Computed values

Fe5Ni4 (space group No. 139) was studied in r2SCAN meta-GGA, where its elongation of the equilibrium morphology equals 1.044, its particle flatness (Wulff model) equals 1, its fraction of the Wulff shape covered by the predominant {hkl} family equals 45 %, its mean specific surface energy of the Wulff polyhedron equals 2.36 J m-2, its formation energy of a 5 nm nanoparticle equals 0.157 eV/atom and its particle sphericity from the Wulff construction equals 0.96.
Within r²SCAN+U, hexagonal indium manganite (space group No. 185) is found to have a D_calc of 6.25 g/cm³ and a decomposition energy (negative if stable) of 0 meV/atom.
Within r2SCAN meta-GGA, HfTaMn (space group Imma) (remark: the magnetic order is undecided) is found to have a net spin moment of 0.2 μB/atom.
Within r2SCAN meta-GGA, LiNbO3-type FeScO3 (space group R3c) is found to have a volume per atom of 11 Å3/atom.
Within band alignment in G0W0 (on r²SCAN's bands), a (001)-oriented surface of CaPb2O2Br2 (space group No. 12) is found to have an ionization energy (G0W0) of 7.14 eV and a G0W0 electron affinity of the most stable surface of 3.24 eV.
Interstitial Mg in CuGe12Si16P3 (space group No. 1) was studied in the study of a defect (r²SCAN, against HSE06's band edges), where its energy of formation of the defect with the Fermi energy at the gap centre, in the growth limit that favours it equals 1.68 eV and its midgap interstitial formation energy E_form relative to the elemental phase equals 0.60 eV.
Ba2Si (space group Pnma) was studied in r2SCAN meta-GGA, where its formation energy per atom equals -0.4 eV/atom. As measured, it has a formation enthalpy of -107 kJ/mol (powder, Knudsen effusion vapour pressures).
Within r2SCAN meta-GGA, Cr3Pt12Al (space group No. 123) is found to have a shear modulus of 89 GPa and an E of 237 GPa.
Within r2SCAN meta-GGA, Zr7SiO16 (space group No. 1) is found to have a bulk elastic modulus of 155 GPa.
Within r2SCAN meta-GGA, Cu4SnP10 (space group No. 160) is found to have a formation energy per atom of -0.2 eV/atom.
Lu2CdS4 (space group No. 227) was studied in r2SCAN meta-GGA, where its formation energy per atom equals -1.9 eV/atom.
Within r²SCAN+U, a neutral O monovacancy in Na2Ba2FeTi3Si4O18 (space group No. 1) (O-rich) is found to have a ΔEf of 4.3 eV.
Within r²SCAN+rVV10, Rb2HgSnTe4 (space group No. 121) is found to have a computed band gap of 0.8 eV.
Within r2SCAN meta-GGA, CuAlSi2O6 (space group No. 15) is found to have a volume per atom of 10 Å3/atom.
YPd2Al (space group No. 194) was studied in r2SCAN meta-GGA, where its net spin moment equals 0.0 μB/atom.
Within r²SCAN+rVV10, the (110) surface of W3Si4 (space group I4/mmm) is found to have an E_surf of 2.7 J m-2.
A (001)-oriented surface of NbMoB (space group No. 63) was studied in DFT (PBEsol), where its E_surf equals 3.6 J m-2.
Within r²SCAN+rVV10, Mg3HgSe4 (space group P-43m) is found to have a D_calc of 4.58 g/cm³, a decomposition energy (negative if stable) of 31 meV/atom and an E_coh per atom of 3.26 eV/atom.
Within r2SCAN meta-GGA, ScCo3Zn9 (space group No. 12) is found to have a D_calc of 7.48 g/cm³, a decomposition energy (negative if stable) of 20 meV/atom, an E_coh per atom of 2.55 eV/atom and a DOS at the Fermi level of 0.44 per eV per atom.
The (150) surface of Ti2Zn2Al (space group Cmmm) was studied in r2SCAN meta-GGA, where its work function Φ equals 4.5 eV.
Within r²SCAN+D4, HfBi (space group P4/nmm) is found to have a formation energy per atom of -0.2 eV/atom.
Ag3BiSe4 (space group No. 14) was studied in r²SCANh, where its formation energy per atom equals -0.2 eV/atom.
An isolated Ru impurity in Hf6C (space group No. 162) was studied in r2SCAN meta-GGA, where its ΔH_sol(Ru) equals 0.69 eV, its solution enthalpy ΔH_sol of Ru at the solid solubility limit equals 2.42 eV and its Ru solute misfit volume ΔV equals -10.0 Å³.
Within r2SCAN meta-GGA, a neutral Cu monovacancy in Li2Cu4S3 (space group No. 12) is found to have a M_tot(with vacancy) − M_tot(pristine) of 0.00 μ_B.
La3Bi2Se (space group P-3m1) was studied in r²SCAN+rVV10, where its elongation of the equilibrium morphology equals 1, its particle flatness (Wulff model) equals 1.01, its fraction of the Wulff shape covered by the predominant {hkl} family equals 99 %, its mean specific surface energy of the Wulff polyhedron equals 0.649 J m-2 and its formation energy of a 5 nm nanoparticle equals -1.411 eV/atom.
The (112) surface of MgCu2Ge2 (space group I4/mmm) was studied in r2SCAN meta-GGA, where its work function Φ equals 4.7 eV.
Within r2SCAN meta-GGA, Zr3Fe2Si3 (space group No. 63) is found to have a formation energy per atom of -0.7 eV/atom.
Within HSE06 hybrid DFT, alacranite (As8S9) is found to have a computed band gap of 2.4 eV.
BiSbSe3 (space group No. 62) was studied in HSE06+D3, where its net spin moment equals 0.0 μB/atom.
SrAg11 (space group I41/amd) was studied in r2SCAN meta-GGA, where its volume per atom equals 20 Å3/atom.
Al32B (space group No. 221) (no spin) was studied in r2SCAN meta-GGA, where its formation energy per atom equals 0.0 eV/atom.
A (10-1)-oriented surface of Si23CSe48 (space group No. 5) was studied in r²SCAN+rVV10, where its E_surf equals 0.1 J m-2.